* Ag$_{2}$PdSn (Pm), -2% (001) biaxial strain: PBE+SOC theoretical band gap 0.00 eV
* ordered In$_{0.75}$Al$_{0.25}$N (R3m): DFT (PBE) volume 14.9 Å³ per atom
* EuGaAl3 (I-4m2): DFT (PBEsol) lattice constant a 4.312 Å, lattice constant c 10.91 Å, density 4.953 g/cm³, mean distance to the nearest neighbour 2.708 Å, shortest distance from Al to its first shell of neighbours 2.511 Å, longest distance from Al to its first shell of neighbours 2.611 Å
* CdLu$_{2}$S$_{4}$ (Fd$\bar{3}$m): LAK theoretical smallest direct gap 2.053 eV [experiment: band gap 2.5 eV (powder, 300 K, optical)]
* ordered Ge$_{0.5}$Si$_{2.5}$N$_{4}$ (I$\bar{4}$), -0.75% strain applied along the [110] axis: SevenNet-l3i5 (machine-learned potential) energy relative to the unstrained cell 0.616 meV/atom, uniaxial stress, positive in tension -2.670 GPa
* Co$_{2}$NiSi$_{6}$ (I4/mmm), ε = +2% along [100], all other strain components zero: DFT (PBE) density of states within about 0.2 eV of the Fermi level 0.262 states/eV per atom, energy relative to the unstrained cell 4.681 meV/atom, uniaxial stress, positive in tension 5.439 GPa
* As$_{2}$AuBa$_{2}$Pt (P$\bar{6}$m2), +1.5% (11$\bar{2}$0) biaxial strain: DFT (PBE) strain normal to the (11-20) plane -1.193 %
* γ′-Co$_{3}$Ta: MS2 theoretical band gap 0.00 eV
* N$_{3}$Ta$_{2}$V (R32): DFT-LDA formation energy -1.53 eV per atom
* LaO$_{3}$Y (C2/m), -2% (001) biaxial strain: mBJ mean electron effective mass 2.38 electron masses
* ordered Sc$_{0.5}$In$_{0.5}$N (P4/mmm), -1% strain applied along the [110] axis: DFT (r2SCAN) energy relative to the unstrained cell 1.123 meV/atom, uniaxial stress, positive in tension -2.829 GPa
* CoGeKO$_{4}$ (Pna2$_{1}$): PBE+U lattice constant a 8.839 Å, lattice constant b 9.487 Å, lattice constant c 5.490 Å
* ordered In$_{0.5}$Ga$_{0.25}$Al$_{0.25}$Sb (Pmm2): PET-MAD-S 1.6 (machine-learned potential) elastic Debye temperature 219.4 K
* Co$_{6}$Fe$_{6}$Mn$_{5}$Y$_{2}$ (R$\bar{3}$m): DFT (PBE) largest spin moment on one atom 1.960 μB
* stage-2 lithiated graphite (C$_{12}$Li): DFT (r2SCAN) density of states within about 0.4 eV of the Fermi level 0.122 states/eV per atom
* wurtzite AlN: HSE06@PBE theoretical band gap 5.60 eV [experiment: band gap 6.3 eV (hexagonal)]
* Ga$_{2}$InN$_{3}$ (I$\bar{4}$m2), +1% strain applied along the [001] axis: DFT (PBEsol) volume 12.7 Å³ per atom
* HfO$_{8}$Sn$_{3}$ (Pmmm), at a pressure of 3 GPa: DFT (PBEsol) hole mass (harmonic mean over directions) 0.965 m_e
* Mg$_{4}$SrZr (P$\bar{6}$m2): SevenNet-l3i5 (machine-learned potential) elastic constant C44 12.01 GPa
* S$_{2}$SnTe$_{2}$Zr, isolated sheet, biaxial strain ε$_{∥}$ = +1.5%: PET-MAD-S 1.6 (machine-learned potential) energy relative to the unstrained cell 4.117 meV/atom, mean in-plane stress, positive in tension 0.988 N/m
* delafossite AgN2Ta: TPSS (remark: doubtful: it includes the strain energy of another functional's geometry) formation energy -0.41 eV per atom
* tetragonal Pt$_{2}$Si, -1% (001) biaxial strain: DFT (r2SCAN) volume 15.3 Å³ per atom [experiment: unstrained Pt2Si (I4/mmm): volume 15.49 Å³/atom (diffraction)]
* MoP (P6$_{3}$/mmc), atoms initially in the NiAs-type arrangement: PET-OMat-S (machine-learned potential) volume 14.5 Å³ per atom [experiment: MoP (P-6m2): volume 14.35 Å³/atom (diffraction)]
* NbZrCN (P4/mmm): DFT (PBEsol) density of states within about 0.2 eV of the Fermi level 0.360 states/eV per atom, mean Fermi velocity 7.846 10⁵ m/s, shear modulus (Hill average) 185.4 GPa, Young's modulus (Hill average) 458.7 GPa, elastic constant C11 548.8 GPa, elastic constant C12 228.1 GPa
* BiO$_{4}$Ta (I4$_{1}$/amd): MACE-MPA-0 (machine-learned potential) formation energy -2.26 eV per atom
* K$_{3}$NbO$_{9}$Ta$_{2}$ (P4/mmm): MACE-MPA-0 (machine-learned potential) (remark: without LO-TO splitting) highest zone-center phonon frequency 793 cm⁻¹
* SrIn2Si2 (I4/mmm): DFT (PBE) volume 25.1 Å³ per atom
* ScCdInO4 (R3m), -3% biaxial strain in the (11-20) plane: PET-OMAD-S (machine-learned potential) volume 13.4 Å³ per atom
* Hg$_{2}$LaMg (Fm$\bar{3}$m), ε = +2% along [110], all other strain components zero: DFT (PBE) density of states within about 0.2 eV of the Fermi level 0.505 states/eV per atom, mean Fermi velocity 7.094 10⁵ m/s, energy relative to the unstrained cell 2.437 meV/atom, uniaxial stress, positive in tension 1.498 GPa
* IrSi (Pm$\bar{3}$m), at a pressure of 1.5 GPa: DFT (PBEsol) density of states within about 0.2 eV of the Fermi level 1.139 states/eV per atom, mean Fermi velocity 3.438 10⁵ m/s
* Cs-I, -2.4% strain applied along the [001] axis: vdW-DF2 theoretical band gap 0.00 eV [experiment: unstrained Cs (bcc, Im-3m): band gap 0 eV (a metal, no gap)]
* tetragonal MoO$_{4}$Sr, +1% strain applied along the [001] axis: DFT (PBE) lattice constant a 5.456 Å, lattice constant c 12.32 Å, density 4.486 g/cm³, mean distance to the nearest neighbour 1.928 Å, shortest distance from Mo to its first shell of neighbours 1.786 Å, longest distance from Mo to its first shell of neighbours 1.786 Å [experiment: unstrained MoO4Sr (I41/a): a = 5.396, c = 12.025 Å; unstrained MoO4Sr (tetragonal, I41/a): density 4.701 g/cm³ (298 K)]